Computed values

| formula | symmetry | measured | functional | atomic volume [Å^3/atom] |
|---|---|---|---|---|
| Th$_3$Si$_2$ | P4/mbm | volume 25.50 Å³/atom (diffraction) | vdW-DF2 | 28 |
| full-Heusler VRu$_2$Si | - | - | PBEsol | 13 |
| GaCoFe$_2$ | F-43m | GaCoFe2 (Fm-3m): volume 11.99 Å³/atom (diffraction) | MACE-MPA-0 (a learned potential that was trained on PBE), at its own relaxed structure and not DFT's | 12 |
| molybdenum antimonide (Mo$_3$Sb$_7$) | Im-3m | - | HSEsol | 21 |